KTlSe3 [P2_1/c] by DFT (r2SCAN) → formation enthalpy -0.60 eV per atom
C6O3N6 [P2_1] by r²SCAN+D4 → formation enthalpy 0.31 eV per atom
Ti3Fe2Be [P4/mmm] by DFT (r2SCAN) → formation enthalpy -0.21 eV per atom
Ba5V5O14 [P-3m1] by DFT (r2SCAN) → formation enthalpy -2.98 eV per atom
NdZnSn [P6_3/mmc] by DFT (r2SCAN) → formation enthalpy -0.74 eV per atom
CaAcZn2 [Fm-3m] by DFT (r2SCAN) → formation enthalpy -0.28 eV per atom
CaTh3N4 [Pm-3m] by r²SCAN+rVV10 → formation enthalpy -1.73 eV per atom
Co3Se4 [C2/m] by rev-vdW-DF2 → formation enthalpy -0.30 eV per atom; vs experimental value: Co0.75Se (alloy, γ): formation enthalpy -71.4 kJ/mol (873 K result recalculated to 298 K with estimated heat capacity, isopiestic vapour pressure)
Fe3Co4Ga [P4/mmm] by DFT (r2SCAN) → formation enthalpy -0.24 eV per atom
BaSr3SbAsO [I4mm] by DFT (r2SCAN) → formation enthalpy -1.86 eV per atom
Y5Ir3 [P6_3/mcm] by DFT (r2SCAN) → formation enthalpy -0.78 eV per atom
Ti5Si4 [Pnma] by DFT (r2SCAN) → formation enthalpy -0.81 eV per atom; vs experimental value: Ti5Si4 (P41212): formation enthalpy -707 kJ/mol (direct reaction calorimetry)
PrPd2Ga3 [P6/mmm] by DFT (PBEsol) → formation enthalpy -0.78 eV per atom
Ga2SbP [P-4m2] by r²SCAN+rVV10 → formation enthalpy -0.28 eV per atom
Rh6Ga5 [I4/mmm] by DFT (r2SCAN) → formation enthalpy -0.66 eV per atom
Ba2GaPS5 [Pnma], no spin by r²SCAN+rVV10 → formation enthalpy -1.47 eV per atom